{"compound": "ordered In4PbAs0.5P1.5", "space_group": "Pm, #6", "method": "r²SCAN", "elastic Debye temperature [K]": 228.7}
{"compound": "delafossite InAgO2", "space_group": "R-3m", "system": "+1.12% shear strain between [1-100] and [11-20]", "method": "HSE06", "calculated smallest direct gap [eV]": 2.529, "energy relative to the unstrained cell [meV/atom]": 0.322, "shear stress [GPa]": 0.606, "experiment": "unstrained InAgO2 (3-layer polytype, R-3m): smallest direct gap 3.0 eV (powder, diffuse reflectance)"}
{"compound": "Ga2S2Te", "space_group": "R-3m, #166", "system": "-1% biaxial strain in the (0001) plane", "method": "TM", "density of states within about 0.2 eV of the Fermi level [states/eV per atom]": 0.230}
{"compound": "Ag5Au2", "space_group": "I4/mmm, #139", "system": "+1% biaxial strain in the (100) plane", "method": "HSE06", "remark": "doubtful: the k-mesh, or the interpolation on it, may be too coarse", "density of states within about 0.2 eV of the Fermi level [states/eV per atom]": 0.193}
{"compound": "B4N2PSb", "space_group": "Cm, #8", "method": "GFN1-xTB (tight binding)", "volume [Å³/atom]": 11}
{"compound": "F3H6O3V", "space_group": "R3m, #160", "system": "at 6 GPa", "method": "v2-sregTM", "remark": "doubtful", "electron effective mass [m_e]": 7.70}
{"compound": "AlInS2Se", "space_group": "Cmc21, #36", "method": "HSE06+D3", "calculated band gap [eV]": 2.7}
{"compound": "Al3CuRh4", "space_group": "Pmmm, #47", "system": "at 1.5 GPa", "method": "vdW-DF-cx", "calculated band gap [eV]": 0.0}
{"compound": "AsGa4N2P", "space_group": "P3m1, #156", "method": "HSE06", "density of states within about 0.2 eV of the Fermi level [states/eV per atom]": 0.049}
{"compound": "Co6FeMn", "space_group": "Cmmm, #65", "method": "PBEsol+DMFT", "largest lasting moment of a d shell in the paramagnet [μB]": 1.243, "largest instantaneous moment of a d shell [μB]": 2.407, "mass enhancement of the quasiparticles": 2.037}
{"compound": "ordered In0.75Al0.25P0.5Sb0.5", "space_group": "Amm2, #38", "method": "r²SCAN", "calculated smallest direct gap [eV]": 0.390}
{"compound": "PdSrTl", "space_group": "P-62m, #189", "method": "PET-OMat-S (machine-learned potential)", "shear modulus (Hill average) [GPa]": 20.21, "Young's modulus (Hill average) [GPa]": 52.83, "elastic constant C11 [GPa]": 72.82, "elastic constant C12 [GPa]": 35.73, "elastic constant C13 [GPa]": 34.67, "elastic constant C33 [GPa]": 57.98}